ordered Hf0.25Zr0.75S2 [Pm], Y_Zr (site 1 of 3), 1 in 6; GGA-PBEsol; calculated largest gap near EF: 0.926 eV; calculated electronic gap between occupied and empty levels: 0.000 eV
MnBi2Se4 [P-1], Sn_Bi (7-fold site), 1 in 8; r2SCAN meta-GGA (remark: not the ground state); calculated largest gap near EF: 0.891 eV; calculated electronic gap between occupied and empty levels: 0.000 eV
ferroelectric NaNO2, neutral Va_N, 32-atom cell; GGA-PBE (remark: doubtful); calculated largest gap near EF: 0.819 eV; vs lab value: undoped NaNO2 (Imm2): optical gap = 3.22 eV (77 K, optical absorption onset)
Ti2N2ClBr [R3m], neutral N-on-Cl antisite, 24-atom cell; HSE06 hybrid DFT; calculated largest gap near EF: 1.416 eV; calculated electronic gap between occupied and empty levels: 0.652 eV
Mg3Se2Te [P-3m1], neutral Se_Te, 54-atom cell; HSE06@PBE; calculated largest gap near EF: 1.304 eV; calculated electronic gap between occupied and empty levels: 1.304 eV
MoSSe [P-6m2], under +2% of biaxial strain in the (0001) plane; HSE06 hybrid DFT (remark: doubtful: the step to a band edge, which was taken from another method's bands, may not hold here); calculated largest gap near EF: 0.924 eV; calculated electronic gap between occupied and empty levels: 0.924 eV; vs lab value: MoSSe (Janus 1H monolayer, P3m1): optical gap = 1.75 eV (monolayer, 77 K, photoluminescence)
ordered Ge1.5Si1.5N4 [R-3m]; GGA-PBEsol; calculated largest gap near EF: 2.530 eV; calculated electronic gap between occupied and empty levels: 2.530 eV
ordered Cd0.5Hg0.5S0.5Se0.5 [Pmm2]; HSEsol; calculated largest gap near EF: 0.793 eV; calculated electronic gap between occupied and empty levels: 0.793 eV
rhombohedral Ca3SiO5 [R3m], Cu substituting for Ca (site 3 of 3), 1 in 9; revPBE+D3(BJ); calculated largest gap near EF: 2.283 eV; calculated electronic gap between occupied and empty levels: 0.587 eV
SnGeSe4 [I-4], Al substituting for Sn, 12.5% Al; PBE0; calculated largest gap near EF: 1.850 eV; calculated electronic gap between occupied and empty levels: 0.777 eV; cell spin magnetic moment: 0.999 Bohr magnetons; maximum spin magnetic moment on a single atom: 0.030 Bohr magnetons
SnSSe [P3m1]; r2SCAN+D3(BJ); calculated largest gap near EF: 0.886 eV; calculated electronic gap between occupied and empty levels: 0.886 eV; vs lab value: SnSSe (alloy, P-3m1): band gap = 1.59 eV (nanostructure, diffuse reflectance)
ordered PbSe0.5Te0.5 [R-3m], neutral O_i, 28-atom cell; GGA-PBEsol; calculated largest gap near EF: 0.328 eV; calculated electronic gap between occupied and empty levels: 0.328 eV; vs lab value: undoped PbSe0.5Te0.5 (alloy, Fm-3m): band gap = 0.3 eV (300 K, optical gap)
ordered Cd0.125Zn0.875S [P3m1]; HSE06@PBE; calculated largest gap near EF: 2.668 eV; calculated electronic gap between occupied and empty levels: 2.668 eV
SnGe4Si7 [P1]; PW91 (remark: doubtful); calculated largest gap near EF: 0.293 eV; calculated electronic gap between occupied and empty levels: 0.293 eV
alpha-quartz SiO2 [P3121], neutral Va_Si, 27-atom cell; HSE06@PBE; calculated largest gap near EF: 3.976 eV; calculated electronic gap between occupied and empty levels: 0.980 eV; cell spin magnetic moment: 4 Bohr magnetons; maximum spin magnetic moment on a single atom: 0.584 Bohr magnetons; vs lab value: undoped SiO2 (α-quartz, P3121): band gap = 8.9 eV
In2Si25C27 [Imm2], middle pair; GGA-PBEsol; calculated largest gap near EF: 1.155 eV; calculated electronic gap between occupied and empty levels: 0.000 eV